{"compound": "Na2O6OsV", "space_group": "R3", "method": "r2SCAN+U", "remark": "the magnetic order is undecided", "largest local moment [μB]": 1.20, "magnetisation μ0M [T]": 0.29, "energy gain of the FM state over the most stable alternative spin configuration [meV per magnetic atom]": 0.0}
{"compound": "CuP2O6 (cupric metaphosphate)", "space_group": "C2/c", "method": "r²SCAN", "largest local moment [μB]": 0.75, "magnetisation μ0M [T]": 0.00, "energy gain of the FM state over the most stable alternative spin configuration [meV per magnetic atom]": -1.6}
{"compound": "tolbachite (CuCl2)", "space_group": "C2/m", "method": "r2SCAN+D4", "largest local moment [μB]": 0.57, "magnetisation μ0M [T]": 0.00, "energy gain of the FM state over the most stable alternative spin configuration [meV per magnetic atom]": -11, "measured": "ordered moment 0.5 μB (monoclinic layered, for Cu, 2 K, neutron powder diffraction)"}
{"compound": "AlNiScV", "space_group": "F-43m", "method": "GGA-PBE", "largest local moment [μB]": 2.29, "magnetisation μ0M [T]": 0.57, "magnitude of the spin polarization at the Fermi level [%]": 64, "energy gain of the FM state over the most stable alternative spin configuration [meV per magnetic atom]": 76}
{"compound": "Co2O6RbTe", "space_group": "P312", "method": "r2SCAN+rVV10", "largest local moment [μB]": 2.54, "magnetisation μ0M [T]": 0.00, "energy gain of the FM state over the most stable alternative spin configuration [meV per magnetic atom]": -1}
{"compound": "Co3CrH4O8", "space_group": "Pm", "method": "r2SCAN+rVV10", "largest local moment [μB]": 2.32, "magnetisation μ0M [T]": 0.00, "energy gain of the FM state over the most stable alternative spin configuration [meV per magnetic atom]": -6}
{"compound": "KFePdF6", "space_group": "Pnma", "method": "r2SCAN+U", "largest local moment [μB]": 4.01, "magnetisation μ0M [T]": 0.00, "energy gain of the FM state over the most stable alternative spin configuration [meV per magnetic atom]": -101}
{"compound": "MgMnSi", "space_group": "P4/nmm", "method": "r²SCAN", "largest local moment [μB]": 3.57, "magnetisation μ0M [T]": 0.00, "magnitude of the spin polarization at the Fermi level [%]": 0.0, "energy gain of the FM state over the most stable alternative spin configuration [meV per magnetic atom]": -139}
{"compound": "VMnB2", "space_group": "Amm2", "method": "r²SCAN", "largest local moment [μB]": 2.40, "magnetisation μ0M [T]": 0.70, "magnitude of the spin polarization at the Fermi level [%]": 25, "energy gain of the FM state over the most stable alternative spin configuration [meV per magnetic atom]": 4}
{"compound": "ordered Ba0.5Ca0.5TcO3", "space_group": "P-62c", "method": "r²SCAN", "largest local moment [μB]": 1.39, "magnetisation μ0M [T]": 0.00, "energy gain of the FM state over the most stable alternative spin configuration [meV per magnetic atom]": -129}
{"compound": "FeF2 (iron difluoride)", "space_group": "C2/m", "method": "r2SCAN+U+rVV10", "largest local moment [μB]": 3.43, "magnetisation μ0M [T]": 0.42, "energy gain of the FM state over the most stable alternative spin configuration [meV per magnetic atom]": -13, "measured": "FeF2 (P42/mnm): ordered moment 4.05 μB (for Fe, at a low temperature); FeF2 (amorphous): saturation moment per atom 1.3 μB (film, approximate; saturated at high field, below 21 K, magnetization)"}
{"compound": "Cu3KO6Pd", "space_group": "R-3m", "method": "r²SCAN", "remark": "the magnetic order is undecided", "largest local moment [μB]": 0.42, "magnetisation μ0M [T]": 0.12, "magnitude of the spin polarization at the Fermi level [%]": 100, "energy gain of the FM state over the most stable alternative spin configuration [meV per magnetic atom]": 0.0}
{"compound": "FeLiS2", "space_group": "Cm", "method": "r²SCAN", "largest local moment [μB]": 3.45, "magnetisation μ0M [T]": 0.00, "energy gain of the FM state over the most stable alternative spin configuration [meV per magnetic atom]": -415}
{"compound": "CoF3", "space_group": "Cmmm", "method": "HSE", "largest local moment [μB]": 3.23, "magnetisation μ0M [T]": 0.00, "energy gain of the FM state over the most stable alternative spin configuration [meV per magnetic atom]": -137, "measured": "CoF3 (rhombohedral VF3 type, R-3c): ordered moment 4.4 μB (for Co, neutron diffraction)"}
{"compound": "CrF6LiZn", "space_group": "P312", "method": "r2SCAN+U", "largest local moment [μB]": 2.42, "magnetisation μ0M [T]": 0.35, "energy gain of the FM state over the most stable alternative spin configuration [meV per magnetic atom]": 0.0}
{"compound": "UIrSi", "space_group": "Pnma", "method": "r²SCAN", "largest local moment [μB]": 1.88, "magnitude of the spin polarization at the Fermi level [%]": 0.0}